Calculations on RePtS₂Te₂ [Imm2, no. 44] with DFT (PBEsol) yield a DOS near E_F (about ±0.4 eV) of 0.472 states/eV per atom.
With DFT (LDA), we obtain for a (001)-oriented surface of FeB-type ZrSi (slab thickness = 10.6 Å) (remark: doubtful: it includes the strain energy of another functional's geometry) a surface energy of 2.6 J/m^2.
Calculations on Pd₄Te₃SeS₄ [P1, no. 1] with PET-OMAD-S+D3(BJ) (machine-learned potential) (remark: doubtful: it relaxed to a cell whose proportions differ from the given one's by over 8%) yield a ΔH_f of -0.3 eV per atom.
With DFT (r2SCAN), we obtain for a (101̄0)-oriented surface of CoAl [R3̄m, no. 166] (slab thickness = 6.2 Å) a DOS near E_F (about ±0.2 eV) of 0.708 states/eV per atom, a spin polarisation near the Fermi level of -32.87 % and a maximum local spin moment of 1.553 μB.
Calculations on a (101̄0)-oriented surface of InN (slab thickness = 6.1 Å) with hybrid DFT (HSE06) yield a calculated smallest valence-to-conduction band gap at the same k-point of 1.360 eV. Experiment gives bulk InN (wurtzite, P63mc) a band gap of 0.7 eV (298 K, approximate).
Calculations on ordered Si₃.₅Ge₁.₅C₂ [Imm2, no. 44] with DFT (PBE) yield a DOS near E_F (about ±0.4 eV) of 0.168 states/eV per atom.
Calculations on Sc₂GeSiO₇ [Cm, no. 8] with SevenNet-l3i5 (machine-learned potential) yield a Debye temperature derived from elastic moduli of 578.9 K.
Calculations on the (100) surface of SnPbSeTe [P4/nmm] (6.6 Å film) with DFT (LDA) yield a surface energy of 0.6 J/m^2.
Calculations on I substituting for Cl (I_Cl) in K₂O₆BrCl [R3m, no. 160] (substituted fraction x = 1/4) with DFT (LDA) yield a calculated largest eigenvalue gap in the neighborhood of the Fermi level of 3.540 eV and a calculated occupied-unoccupied gap of 3.540 eV.
Calculations on tetragonal YOCl with DFT (LDA) (remark: doubtful: it includes the strain energy of another functional's geometry) yield a ΔH_f of -3.6 eV per atom. When YOCl (P4/nmm) is measured, the formation enthalpy is -1005 kJ/mol (powder, 298 K, solution calorimetry in 4 N HCl).
With RPBE, we obtain for the (110) surface of ScVAl2 [Pmmm] (6.9 Å film) a DOS near E_F (about ±0.2 eV) of 1.265 states/eV per atom.
With DFT (PBE), we obtain for Li2BiNbO6 [R-3] a volume of 12 Å³/atom.